B2 PtAl (Pm-3m)
functional: DFT (PBEsol)
heat of formation: -0.92 eV atom⁻¹
experimental value: PtAl (P213): formation enthalpy -199.9 kJ/mol (quoted from the de Boer and Pretorius compilations)

high-temperature BaGeO3
functional: HSE06 hybrid DFT
heat of formation: -2.41 eV atom⁻¹

Sr3ZnIn (Cmcm)
functional: DFT (PBEsol)
heat of formation: -0.26 eV atom⁻¹

D019 Ti3Sn (P6_3/mmc)
functional: DFT (PBEsol)
heat of formation: -0.36 eV atom⁻¹

SnPt2SSe5 (Cm)
functional: MS1
remark: doubtful: it includes the strain energy of another functional's geometry
heat of formation: -0.37 eV atom⁻¹

Ni7GaP2 (I4/mmm)
functional: r2SCAN meta-GGA
heat of formation: -0.46 eV atom⁻¹

In2Hf2O7 (C2/m)
functional: DFT (PBEsol)
heat of formation: -2.58 eV atom⁻¹

Ag2Sn (I4/mmm)
functional: r2SCAN meta-GGA
heat of formation: 0.08 eV atom⁻¹

Cu4Zn2SnGeSe8 (C2)
functional: r2SCAN meta-GGA
heat of formation: -0.46 eV atom⁻¹

Ba4AuAg2 (C2/m)
functional: HSE06 hybrid DFT
remark: doubtful: it includes the strain energy of another functional's geometry
heat of formation: -0.35 eV atom⁻¹

TiPt2S5Se (P3m1)
functional: r2SCAN+D3(BJ)-ATM
heat of formation: -0.83 eV atom⁻¹

CoNi5Zn6 (Cmmm)
functional: r2SCAN meta-GGA
heat of formation: -0.19 eV atom⁻¹